## ordered Ge0.5Si2.5N4 [I-4]
HSE results
calculated widest gap near the Fermi level: 5.219 eV
calculated gap between filled and empty levels: 5.219 eV

## SiO2 (silica), (001)-oriented slab, t ≈ 9 Å, outermost O atoms replaced with Se
GGA-PBE results
electron affinity: 4.05 eV

## ordered Sb2S1.5Se1.5 [Pmc21]
revPBE+D3(BJ) results
calculated widest gap near the Fermi level: 0.882 eV
calculated gap between filled and empty levels: 0.882 eV
experiment: Sb2S1.5Se1.5 (alloy, Pnma): band gap = 1.33 eV (nanostructure, optical absorption)

## TiPdSi2 [Pmn21]
DFT-LDA results
density of states within about 0.2 eV of the Fermi level: 0.425 states/eV per atom

## Au3TaS2Te2 [Cmm2], with -0.8% equibiaxial strain parallel to (010) in the ordered crystal's frame
DFT-LDA results
lattice constant a: 8.106 Å
lattice constant b: 8.752 Å
lattice constant c: 5.881 Å

## cubic boron nitride
PET-OMAD-S+D3(BJ) (machine-learned potential) results
shear modulus (Hill average): 342.3 GPa
Young's modulus (Hill average): 785.9 GPa
elastic constant C11: 717.8 GPa
elastic constant C12: 199.0 GPa
elastic constant C44: 412.1 GPa
Poisson's ratio (Hill average): 0.148
experiment: shear modulus = 409 GPa (cubic, isotropic average), Young's modulus = 890 GPa (cubic), C11 = 820 GPa (cubic (c-BN)), C12 = 190 GPa, C44 = 480 GPa, Poisson's ratio = 0.12 (cubic)

## Ti4Cu2O [F-43m]
DFT-LDA results
remark: doubtful: it includes the strain energy of another functional's geometry
formation energy: -0.91 eV per atom

## BaScGa8 [C2/m], (010) surface, 9.2 Å film
rev-vdW-DF2 results
work function: 3.98 eV

## Ge2BiSbTe5 [Cm]
HSE results
remark: doubtful: the k-points may have missed a band edge, or a crossing of bands
calculated smallest direct gap: 0.512 eV

## SnSSe [C2/m], 2D form, 1-layer slab
HSE06@PBE results
calculated band gap: 1.62 eV
experiment: SnSSe (alloy, P-3m1): band gap = 1.59 eV (nanostructure, diffuse reflectance)

## HfZrSe4 [P21/m], (010) surface, 7.9 Å film
r²SCAN results
electron affinity: 4.37 eV

## W2MoSi6 [C222], (001) face, 13.2-Å-thick slab
PET-OMat-S+D3(BJ) (machine-learned potential) results
surface energy: 2.44 J/m²

## KLiTaNbO6 [C2]
r²SCAN results
remark: doubtful: it includes the strain energy of another functional's geometry
formation energy: -2.82 eV per atom

## HfTi5N6 [C2/m], neutral hydrogen interstitial defect, calculated in a cell of 24 atoms
GGA-PBEsol results
density of states within about 0.4 eV of the Fermi level: 0.381 states/eV per atom

## alpha-tungsten monoboride [I41/amd], (110) face, 4.4-Å-thick slab
GGA-PBE results
work function: 4.65 eV

## Co2Cu [P2/m], (001) face, 6.2-Å-thick slab
GGA-PBE results
work function: 4.84 eV